Simulation summary

Within DFT-HSE06, Ca1 Cd1 O6 Sn2 [#44] is found to have a calculated bandgap of 3.20 eV. Within r2SCAN+rVV10, As1 F6 K1 [#216] is found to have a volume of 16.0 Å³/atom. In experiments on As1 F6 K1 (R-3), the volume is 14.17 Å³/atom (291 K, diffraction). RbNb4O6 [P4/mmm] was studied in DFT-r2SCAN, where its formation energy from the elements equals -2.46 eV atom⁻¹. Within DFT-HSE06, Be2Al2S5 [P1] is found to have a calculated min. direct gap of 4.21 eV. Within DFT-PBEsol, Hf1 Sc1 Zr2 [#187] is found to have a phonon-limited electrical resistivity at 300 K in the lowest-resistivity direction of 58.15 uOhm cm, a resistivity anisotropy ρ_max/ρ_min of 2.01, a resistivity due to phonon scattering at 77 K, calculated with Ziman's formula of 11.85 uOhm cm, a phonon-limited (1/ρ)(dρ/dT) at T = 300 K of 0.36 % per K, a Drude transport lifetime τ_tr at T = 300 K of 8.0 fs and a DFT-PBEsol intraband plasma frequency of 2.96 eV. Within DFT-r2SCAN, NaMo2S4 [Pnnm] is found to have a density ρ of 4.21 g/cm³, a formation energy with respect to competing phases of 93 meV/atom, an energy of cohesion of 4.39 eV atom⁻¹ and a DOS at the Fermi level of 0.58 per eV per atom. Within DFT-r2SCAN, Au1 Na2 Sb1 [#63] is found to have a formation energy from the elements of -0.55 eV atom⁻¹. Within G₀W₀@r2SCAN, before the exciton, F2 K1 N3 P2 [#157] is found to have a calculated G₀W₀ quasiparticle gap (excitonic effects neglected) of 8.10 eV. Within r2SCAN+rVV10, KBaCu4As4 [Cmmm] is found to have a total solar absorptance of a smooth, flat surface of 56 %, a quasi-static Q_LSPR (−ε_1/ε_2) at 633 nm of 0.00, a 633 nm reflectivity of 47 %, a visible light transmittance of a film 10 nm thick of 33 %, a polarised reflectance contrast ΔR at 633 nm of 26 points and a plasma frequency anisotropy ω_p,mid/ω_p,max along the principal axes of 0.90. KAu(IO3)4 [C2] was studied in DFT-r2SCAN, where its volume equals 16.3 Å³/atom. Cd1 Ge1 Te4 Tl2 [#121] was studied in r2SCAN+rVV10, where its volume equals 31.6 Å³/atom. When it is measured, the volume is 31.08 Å³/atom (175 K, diffraction). arsenopyrite-type RuSbTe [P21/c] (temperature: 300) was studied in Boltzmann equation in PET-MAD, on a structure that the potential relaxed and DFT didn't, where its wave-like tunneling fraction of κ_L at 300 K from the Boltzmann transport equation with a machine learning potential equals 0.0 %, its four-phonon scattering fraction for heat-carrying phonons at 300 K (BTE, MLIP) equals 3 % and its MLIP-BTE mean free path Λ_50 at 50% thermal conductivity accumulation at 300 K equals 100.3 nm.